We ran DFT-PBE on a (001) slab of periclase (MgO) (film thickness 12.7 Å) and found that its theoretical VBM–CBM gap is 3.61 eV. Measurements on bulk MgO (Fm-3m) find a band gap of 7.77 eV.
We ran HSE03 on a carbon dopant on a nitrogen site in wurtzite BN (-0.75% biaxial strain in the (0001) plane, 1/18 doping) and found that its theoretical largest gap near EF is 5.290 eV and its theoretical ε(lowest unoccupied) − ε(highest occupied) is 0.000 eV. Measurements on undoped BN (hexagonal, P63/mmc) find a band gap of 6.4 eV (approximate).
We ran PBE+D3(BJ) on chalcopyrite-type ZnGeP2(110) (film thickness 3.9 Å) and found that its ionization energy is 5.70 eV.
When Cu8Ag4Ni3Co (P3m1) is calculated with EAM (force field), the V/N is 13.3 Å³/atom.
We ran DFT-PBEsol on NbTaLi2O6 (R3) and found that its theoretical VBM–CBM gap is 3.49 eV.
When Ge2N2O(010) (Cmc21) (film thickness 11.6 Å) is calculated with HSE06@PBE, the theoretical Eg (direct) is 3.189 eV.
When TiSi (Cmmm) is calculated with DFT-PBE, the E_f is -0.53 eV atom⁻¹. Experiment gives TiSi (orthorhombic, Pnma) a formation enthalpy of -39.2 kcal/mol.
We ran HSE06@PBE on InSe (Pnnm) and found that its theoretical VBM–CBM gap is 0.78 eV. Measurements on InSe (phase not stated) find a band gap of 1.2 eV (direct, bulk).
We ran DFT-PBE on the (101) surface of theta-Al2Cu (I4/mcm) (5.7 Å film) and found that its specific surface energy is 1.10 J/m^2.
We ran DFT-PBE on ZnPdMg4(100) (C2/m) (film thickness 20.1 Å) and found that its work function Φ is 3.21 eV.
When Al6SbP2As3 (P31m) is calculated with GW (G₀W₀@PBE), the theoretical VBM–CBM gap is 2.28 eV.
We ran HSE06@PBE on B3 AlP(110) (film thickness 5.8 Å) and found that its conduction band minimum below the vacuum level is 4.99 eV.
We ran DFT-PBE on Ru(001) (Fm-3m) (film thickness 21.0 Å) and found that its specific surface energy is 2.94 J/m^2.
We ran DFT-PBEsol on ordered AlAs0.6Sb0.4 (Cm) and found that its E_f is -0.29 eV atom⁻¹.
We ran LAK on SrHfBi2Sb4 (P4/mmm) and found that its density of electronic states g(E) within roughly 0.4 eV on either side of the Fermi level is 0.562 states/eV per atom.
We ran LAK on a film, in (110) orientation, of ZnGeAs2 (about 8 Å thick, with bismuth in place of the outermost arsenic) and found that its theoretical Eg (direct) is 0.800 eV.
We ran DFT-r2SCAN on InAg2AuO2 (P21/m) and found that its density of electronic states g(E) within roughly 0.4 eV on either side of the Fermi level is 0.120 states/eV per atom.
We ran DFT-r2SCAN on a neutral vacancy on the hydrogen sublattice in NaHS (P21/m) (relative to the pure elements, supercell of 36 atoms) and found that its E_form is 1.52 eV.
When a two-dimensional crystal of ordered GaSe0.5S0.5 (R3m) (2-layer slab) is calculated with RPBE+D3(BJ), the theoretical VBM–CBM gap is 1.71 eV.
We ran PBE+D3 on Zn2CdTe3(11-20) (P3m1) (film thickness 8.7 Å) and found that its ionization energy is 5.14 eV.
When Sc2InN3 (Immm) is calculated with DFT (LDA) (remark: doubtful: it includes the strain energy of another functional's geometry), the E_f is -1.57 eV atom⁻¹.
When the (10-10) surface of delafossite CuInO2 (R-3m) (4.8 Å film) is calculated with DFT-PBEsol, the average distance from each atom to its closest neighbor is 1.871 Å, the separation of the film's two opposite outermost atomic planes is 4.413 Å and the shortest interatomic distance d_min is 1.708 Å.
We ran DFT-PBEsol on Ga2Li2Te3Se (Fmm2) and found that its volumetric mass density is 4.657 g/cm^3, its average distance from each atom to its closest neighbor is 2.534 Å, its cell length a is 8.222 Å, its cell length b is 8.398 Å, its cell length c is 12.71 Å and its mean separation ⟨d⟩ between selenium and its 4 closest neighbors is 2.479 Å.
We ran DFT-r2SCAN on Co (Fm-3m) and found that its stiffness matrix element C44 is 172.3 GPa, its largest single-site spin moment (m_max) is 1.873 μ_B, its Hill-averaged Poisson ratio is 0.274, its longitudinal sound speed in the polycrystalline material is 6.386 km/s, its aggregate shear-wave velocity VS is 3.563 km/s and its Debye temperature ΘD from the average sound velocity is 533.9 K. As measured, Co (Fm-3m) has a C44 of 92 GPa (298 K), a Poisson's ratio of 0.337 (β (fcc), 298 K) and a Debye temperature of 410 K (cubic). As measured, Co (P63/mmc) has a longitudinal speed of sound of 5.88 km/s (293 K) and a transverse speed of sound of 3.1 km/s (293 K). As measured, Co (cubic close-packed (fcc), nanocrystalline, Fm-3m) has an ordered moment of 1.8 μB (film, 21.6 nm, for Co, 300 K, SQUID magnetometry).